Computed values

Al2InVBa2S8 [P-42m, tetragonal] was studied in r2SCAN+rVV10, where its magnetic moment equals 0.14 Bohr magnetons per atom. When unstrained ZnS (4-layer polytype, P63mc) is measured, the volume is 19.81 Å³/atom (diffraction). 4H-ZnS (-0.5% (11-20) biaxial strain) was studied in PET-MAD-S 1.6 (machine-learned potential), where its atomic volume equals 19.5 Å^3/atom. Within WC, Fe2GaSi [P4/mmm] is found to have a magnetic moment of 0.01 Bohr magnetons per atom. GaCo6Fe5 [Cmmm, orthorhombic] ([001]–[010] shear strain: +0.75%) was studied in HSEsol, where its electronic density of states near the Fermi level (within about 0.4 eV) equals 0.134 states/eV per atom, its spin polarization P close to the Fermi level equals 80.63 % and its maximum local spin moment equals 3.236 Bohr magnetons. As measured, SiC (R3m) at ambient pressure has a volume of 10.35 Å³/atom (diffraction). SiC [P21/m, monoclinic] (under 2.5 GPa pressure) was studied in PET-OMat-S (machine-learned potential), where its atomic volume equals 10.5 Å^3/atom. Na3In3Ga2N6 [P-6] was studied in LDA, where its calculated E_gap equals 0.00 eV. monoclinic NbAlO4 (uniaxial [010] strain of +0.75%) was studied in r2SCAN+D3(BJ), where its calculated E_gap equals 4.02 eV. Al2Ru7 [P-3m1, trigonal] was studied in BEEF-vdW, where its electronic density of states near the Fermi level (within about 0.2 eV) equals 0.943 states/eV per atom, its spin polarization P close to the Fermi level equals -14.53 % and its maximum local spin moment equals 1.157 Bohr magnetons. Rb4Te3Se [Pm] was studied in r²SCAN, where its atomic volume equals 38.9 Å^3/atom. Within revTPSS, In2Au2Sb [P3m1, trigonal] (remark: doubtful: it includes the strain energy of another functional's geometry) is found to have a ΔH_f of 0.04 eV per atom. Within GAM, CoMnYGe2 [I-4m2, tetragonal] (remark: doubtful) is found to have an atomic volume of 16.9 Å^3/atom. Within HSE06, AlFe7 [I4/mmm, tetragonal] (+3.6% (001) biaxial strain) is found to have an electronic density of states near the Fermi level (within about 0.2 eV) of 0.470 states/eV per atom, a spin polarization P close to the Fermi level of -48.85 % and a maximum local spin moment of 2.921 Bohr magnetons. Within mBEEF, Mo2PtSe2Te4 [P-6m2, hexagonal] is found to have an electronic density of states near the Fermi level (within about 0.2 eV) of 0.344 states/eV per atom. Sb2S2Te [I4/mmm, tetragonal] was studied in r²SCAN, where its atomic volume equals 25.7 Å^3/atom. Within PBEsol, ZrTaCr2C4 [R-3m] is found to have a lattice constant a of 3.100 Å, a lattice constant c of 29.09 Å, a D_calc of 8.729 g cm⁻³ and a mean nearest-neighbor separation of 2.127 Å. Within WC, AuAg7 [C2/m, monoclinic] is found to have an electronic density of states near the Fermi level (within about 0.2 eV) of 0.249 states/eV per atom. Within PBEsol, InGaWO6 [P-31c] is found to have a G_VRH of 71.98 GPa, a Young's modulus E in the Hill approximation of 189.3 GPa, a stiffness matrix element C11 of 311.6 GPa, a stiffness matrix element C12 of 148.7 GPa and a stiffness matrix element C13 of 114.7 GPa. NaP3O8 [C2/m] (-3% uniaxial strain along [001]) was studied in PBEsol, where its atomic volume equals 11.0 Å^3/atom. When unstrained TiS3 (P21/m) is measured, the band gap is 1.3 eV. Within HSE06+D3, TiS3 [P21/m, monoclinic] ([010]–[001] shear strain: +1.5%) is found to have a calculated E_gap of 1.05 eV. W2GaC [R3m] was studied in PET-OMAD-S (machine-learned potential), where its G_VRH equals 43.01 GPa, its Young's modulus E in the Hill approximation equals 120.2 GPa, its stiffness matrix element C11 equals 210.5 GPa, its stiffness matrix element C12 equals 164.5 GPa, its stiffness matrix element C13 equals 220.8 GPa and its stiffness matrix element C33 equals 335.1 GPa. In the lab, BiI (C2/m) shows a band gap of 0.17 eV (roughly, a direct gap, at 80 K, by angle-resolved photoemission, on a single crystal). Within HSE06, BiI [F-43m, cubic] is found to have a calculated E_gap of 0.00 eV. Experiment gives NbAu2 (P6/mmm) a volume of 16.89 Å³/atom (diffraction). Within r²SCAN, NbAu2 [Immm] is found to have an atomic volume of 17.2 Å^3/atom. Within r²SCAN, Ir2CoTi3Si3 [P3m1, trigonal] is found to have an atomic volume of 16.0 Å^3/atom. Within CAM-B3LYP, CO2 [P42/mnm, tetragonal] (under 2 GPa pressure) is found to have a calculated E_gap of 11.53 eV. Experiment gives In2Te3 (cubic, F-43m) a formation enthalpy of -191 kJ/mol, or -0.396 eV/atom. Within PET-MAD-S 1.6 (machine-learned potential), α-In2Te3 (remark: doubtful: it includes the strain energy of another functional's geometry) is found to have a ΔH_f of -0.42 eV per atom. TaIr [Pmma] was studied in SevenNet-l3i5 (machine-learned potential), where its ΔH_f equals -0.58 eV per atom. wolframite-type MoNiO4 (uniaxial [010] strain of -0.8%) was studied in HSE06, where its longest center-to-vertex distance in the Ni coordination polyhedron equals 2.099 Å and its average strain perpendicular to the loading direction equals 0.257 %. MgVN2 [R-3m] (spins alternating (10-11) planes) was studied in HISS (remark: doubtful: it includes the strain energy of another functional's geometry), where its energy relative to the ferromagnetically initialized configuration equals 69.27 meV per V atom. Hg4Se3Te [R3m] (+2% biaxial strain in the (0001) plane) was studied in OFR2, where its atomic volume equals 31.1 Å^3/atom. Within HSE06, InZn2P2 [I4/mmm, tetragonal] (remark: without LO-TO splitting) is found to have a highest phonon wavenumber at q = 0 (without LO–TO splitting) of 281 cm⁻¹. Within PBEsol, PtNi5TaTi [Pmm2, orthorhombic] is found to have a bulk modulus B of 235 GPa. SnZnTi [P63/mmc, hexagonal] was studied in HSE06, where its atomic volume equals 18.0 Å^3/atom.